Simulation summary

Compound	Space group	Case	Functional	Remark	Calculated E_g [eV]	measured
tetragonal calcium zinc chloride (CaZnCl4)	I4_1/a	-	HSEsol	-	5.91	-
(110)-oriented tetragonal intermetallic IrNi3CuAl5 surface	P4mm	slab thickness = 6.2 Å	r²SCAN+rVV10	-	0.00	-
BaPdP	P-6m2	(11-20) surface, 10.4 Å film	HSE06	-	0.00	-
In2Ga6AsPSb6	Imm2	-	MS0	doubtful: the gap is so narrow that the bands may be crossed or inverted	0.05	-
tetragonal Ga2SiS	I-42d	-	r²SCAN	-	1.70	-
orthorhombic Ba3CaTeSe3	Amm2	-	M06	-	3.25	-
Hf3N4	R-3m	-	HSE06	-	2.03	Hf3N4 (I-43d): band gap 2.05 eV (soft X-ray absorption and emission spectroscopy)
monoclinic GeAsSe	C2/m	-	HSE06+D3	-	1.20	-
(100)-oriented tetragonal intermetallic Fe2Co2Ni surface	I4mm	slab thickness = 7.4 Å	HSEsol	-	0.00	-
(100)-oriented tetragonal Ba4SbTe2Cl surface	I4/mmm	slab thickness = 10.3 Å	HSE06	-	1.29	-
monoclinic MgCd2S2Te	Cm	-	B1WC	-	0.95	-
monoclinic intermetallic Pd2Ag5	C2/c	-	v2-sregTM	-	0.00	-
tetragonal sodium silver gallium telluride (NaAgGa2Te4)	I-42m	-	HSE06	-	0.89	-
monoclinic tantalum cobalt silicide (Ta2CoSi2)	C2/m	(100) slab, slab thickness = 16.8 Å	HSE06	-	0.00	-
trigonal indium tin bismuth antimonide (In4Sn4Bi3Sb)	P3m1	-	r²SCAN	-	0.00	-
trigonal intermetallic Ir2Cu3Al3	P3m1	-	HISS	-	0.00	-